Simulation summary

HfMoN2 [P-6, no. 174] by PET-OMAD-S (machine-learned potential) → GH 138.8 GPa, Young's modulus E in the Hill approximation 355.9 GPa, single-crystal elastic constant C11 428.7 GPa, single-crystal elastic constant C12 223.0 GPa, single-crystal elastic constant C13 145.5 GPa, single-crystal elastic constant C33 566.1 GPa
Mo2Co3Cu [P-6m2, no. 187] by MACE-MPA-0 (machine-learned potential) → GH 46.32 GPa, Young's modulus E in the Hill approximation 128.8 GPa, single-crystal elastic constant C11 258.8 GPa, single-crystal elastic constant C12 206.2 GPa, single-crystal elastic constant C13 128.0 GPa, single-crystal elastic constant C33 322.5 GPa
La2FeAlO6 [I4/m, no. 87], (001) plane strained biaxially by +3%, remaining dimensions unchanged by SevenNet-0 (machine-learned potential) (remark: not the ground state) → elastic strain energy 21.75 meV per atom, ⟨σ∥⟩ (tension positive) 9.279 GPa
ordered In0.25Ga0.75Y [P4/mmm, no. 123] by PET-OMat-S (machine-learned potential) → enthalpy of formation -0.56 eV atom⁻¹
LiCa2AgBr6 [R3, no. 146] by DFT (PBEsol) → low-frequency dielectric constant 8.8
fluorite-type CoSi2 [Fm-3m], +1% biaxial strain in the (001) plane by LAK → volume 12.8 Å³/atom [measured: unstrained CoSi2 (Fm-3m): volume = 12.87 Å³/atom (diffraction)]
CdMnCr4Se8 [F-43m, no. 216] by HSE06 hybrid DFT → magnetic moment per atom 1.21 μ_B/atom
MoCoRh5Ge [Pmmm, no. 47] by PET-OMat-S (machine-learned potential) (remark: without LO-TO splitting) → highest phonon wavenumber at q = 0 (without LO–TO splitting) 240 cm^-1
ZnHfPtPd [F-43m, no. 216] by r2SCAN meta-GGA → DOS within ~0.2 eV of EF 0.472 states/eV per atom, average Fermi velocity 6.207 10⁵ m/s, polarization-averaged intraband plasma energy 5.624 eV, bulk resistivity × MFP, directional mean 10.17 10⁻¹⁶ Ω m²
ordered In2S2Te0.5Se0.5 [Imm2, no. 44] by r²SCAN+D3(BJ) → one-third of the trace of the high-frequency dielectric tensor 4.965, zero-frequency electronic refractive index (directional average) 2.228
Li2ThGeSe3S [Pm, no. 6] by PET-MAD-S 1.6 (machine-learned potential) → enthalpy of formation -1.39 eV atom⁻¹
beta′-molybdic anhydride [P21/c, no. 14] by DFT (PBEsol) → lattice parameter along the a axis 7.259 Å, lattice parameter b 7.648 Å, unit-cell parameter c 10.67 Å, D_calc 4.386 g/cm3, average distance from each atom to its closest neighbor 1.769 Å, ∠(a, c) of the conventional cell 132.6 deg [measured: a = 7.425 Å (neutron powder diffraction, on the paper's own axes); MoO3 (Pnma): density = 4.7 g/cm³ (given as relative density)]
VHfMoC3 [P-3m1] by HISS+SOC → calculated VBM–CBM gap 0.00 eV
Zr2SbS [R3m, no. 160], constrained to the Ti2SbS lattice by HSE12s+SOC → DOS within ~0.2 eV of EF 0.412 states/eV per atom, average Fermi velocity 6.554 10⁵ m/s
ordered CuAl0.5Ga1.5O4 [R-3m, no. 166] by DFT-LDA → magnetic moment per atom 0.14 μ_B/atom
InAl2As2Sb [P3m1, no. 156] by SevenNet-0 (machine-learned potential) (remark: without LO-TO splitting) → highest phonon wavenumber at q = 0 (without LO–TO splitting) 316 cm^-1
In3Ga3As2P4 [Pmm2, no. 25] by DFT-LDA → calculated VBM–CBM gap 0.36 eV
LiBeAs [P-6m2, no. 187] by PET-MAD-S 1.6 (machine-learned potential) → enthalpy of formation 0.27 eV atom⁻¹
Ba2SrPbS4 [P2/m, no. 10] by SCAN → calculated VBM–CBM gap 2.55 eV
CaMnF6 [R-3, no. 148], uniaxially strained by -4.5% along [0001], zero transverse strain by DFT (PBEsol) (remark: without LO-TO splitting) → highest phonon wavenumber at q = 0 (without LO–TO splitting) 629 cm^-1
K2NiF2Br2 [C2/m, no. 12] by HISS → lowest q = 0 optical phonon frequency ν_opt (minus sign if imaginary) 68.20 cm^-1
Mg5ZnSe6 [Cm] by r²SCAN+D3(BJ) → reciprocal of the direction-averaged inverse hole effective mass 0.553 m_0, mixing energy relative to MgSe and ZnSe in the R3m structure 8.755 meV per atom
Ti3Ru [Immm], +2% biaxial strain in the (001) plane by PET-MAD-S 1.6 (machine-learned potential) → lowest q = 0 optical phonon frequency ν_opt (minus sign if imaginary) 172.1 cm^-1
InB3AsBi3 [Amm2, no. 38] by HSE06 hybrid DFT → calculated VBM–CBM gap 0.15 eV
HfTe2 [P63mc], +2% biaxial strain in the (0001) plane, other dimensions held by r²SCAN+rVV10 (remark: without LO-TO splitting) → highest phonon wavenumber at q = 0 (without LO–TO splitting) 181 cm^-1
ordered K1.5Na0.5CuAs [Pm, no. 6] by DFT (PBEsol) → electron band mass 0.31 m_0
BaAu2Ge2 [I4/mmm, no. 139] by HSE06 hybrid DFT → enthalpy of formation -0.49 eV atom⁻¹
niobium subnitride [P42/mnm, no. 136] by r²SCAN+SOC → volume 13.7 Å³/atom
KBrCl2 [R-3m, no. 166], applied [1-100]–[0001] shear of +4.5% by r2SCAN meta-GGA → low-frequency dielectric constant 6.1
tetrafluorogermane [I-43m, no. 217] by PBEsol+D3 (remark: without LO-TO splitting) → highest phonon wavenumber at q = 0 (without LO–TO splitting) 764 cm^-1
beryllium telluride [P42/mnm, no. 136], -1% axial strain in the [110] direction by HISS+SOC → calculated direct band gap 2.789 eV [measured: unstrained BeTe (zinc blende, F-43m): smallest direct gap = 4.1 eV (300 K, optical reflection)]
InGeSb [P213], on the lattice of AuGeSb by DFT (PBEsol) → lowest q = 0 optical phonon frequency ν_opt (minus sign if imaginary) -40.65 cm^-1